Ac₂SeSBr₂ (P-4m2, No. 115) by r2SCAN+D3(BJ) → cell volume per atom 32.4 A^3/atom
W₄Cr (I4/m, No. 87) by r²SCAN → cell volume per atom 15.1 A^3/atom
pyrite FeS2 (Pa-3), at 5 GPa by r²SCAN → cell volume per atom 12.8 A^3/atom; vs measured: FeS2 (Pa-3) at ambient pressure: volume 13.24 Å³/atom (diffraction)
Sc₂AlN₃ (P-3m1, No. 164), under biaxial strain of +2.4% in the (0001) plane by PET-OMat-S (machine-learned potential) → cell volume per atom 10.9 A^3/atom
Li₄AgAu₃Te₄ (C2/m, No. 12) by r²SCAN (remark: doubtful: it relaxed to a cell whose proportions differ from the given one's by over 8%) → cell volume per atom 26.9 A^3/atom
KLiCu₂Br₄ (I222, No. 23), -0.5% strain applied along the [010] axis by PBEsol → cell volume per atom 26.7 A^3/atom
K₂Li₂TiS₄ (C222, No. 21) by r²SCAN → cell volume per atom 24.2 A^3/atom
Mg₃Zn₄O₇ (R3m, No. 160), under biaxial strain of +3% in the (0001) plane by MACE-MPA-0 (machine-learned potential) → cell volume per atom 12.8 A^3/atom
SbNTe (P2₁/c, No. 14) by rVV10 → cell volume per atom 34.5 A^3/atom
Be₂Hg₂STe₃ (Pmm2, No. 25) by PET-OMAD-S+D3(BJ) (machine-learned potential) → cell volume per atom 24.6 A^3/atom
Ga5N2As2Sb (R3m), +1% biaxial strain in the (0001) plane by PBEsol → cell volume per atom 19.2 A^3/atom
Rb2TlInO4 (P2/m), -1% biaxial strain in the (010) plane by PBEsol → cell volume per atom 15.8 A^3/atom
MoAu2Cu (P4mm) by r²SCAN → cell volume per atom 15.5 A^3/atom
GaAl₄BAs₆ (Cm, No. 8) by PET-MAD-S 1.6 (machine-learned potential) → cell volume per atom 21.3 A^3/atom
Ti6HfNb2In3 (Cmmm), +1.2% biaxial strain in the (001) plane by HSE12+SOC → cell volume per atom 18.8 A^3/atom
In2SbS (P4/mmm) by HSE06 → cell volume per atom 25.2 A^3/atom
MgLaRu₂Ge₂ (P4mm, No. 99) by HSE06 → cell volume per atom 19.8 A^3/atom
In3Al2P2Sb3 (R3m), +1.5% uniaxial strain along [1-100] by PET-OMat-S (machine-learned potential) → cell volume per atom 29.8 A^3/atom
NiAs-type TiSe (P63/mmc) by LDA → cell volume per atom 16.2 A^3/atom; vs measured: volume 17.06 Å³/atom (diffraction)
ZnInGaZrN₄ (Pm, No. 6) by PET-OMAD-S (machine-learned potential) → cell volume per atom 13.5 A^3/atom
TaTiWMo (F-43m) by PET-OMat-S (machine-learned potential) → cell volume per atom 16.5 A^3/atom
SrPtSe₆ (P-1, No. 2) by r²SCAN → cell volume per atom 32.0 A^3/atom
Mg₃Hg₃Se₂S₄ (Cm, No. 8) by HSE06 → cell volume per atom 25.5 A^3/atom
Au₃Ag₂ (C2/m, No. 12), under biaxial strain of -2.4% in the (001) plane by PBEsol → cell volume per atom 16.6 A^3/atom
FrNa₂AsS₄ (I-42m, No. 121), under biaxial strain of +1.5% in the (100) plane by r²SCAN → cell volume per atom 29.7 A^3/atom
CdIn₄Sb₄S (R3m, No. 160) by AM05 → cell volume per atom 33.3 A^3/atom
Rb₂CdGeS₄ (I-4, No. 82) by LDA → cell volume per atom 26.4 A^3/atom
Ti₂ZnN MAX phase by vdW-DF-cx → cell volume per atom 12.9 A^3/atom
BeGeN₂ (I-42d, No. 122), under biaxial strain of +1.6% in the (001) plane by PET-OMat-S (machine-learned potential) → cell volume per atom 9.6 A^3/atom
CsRbAuBi (Ama2, No. 40) by PBEsol → cell volume per atom 40.4 A^3/atom
RuO₄ (C2/c, No. 15), at 3 GPa by r2SCAN+D3(BJ)-ATM+SOC → cell volume per atom 13.1 A^3/atom
V2CGe (P63/mmc) by HSE06 → cell volume per atom 11.5 A^3/atom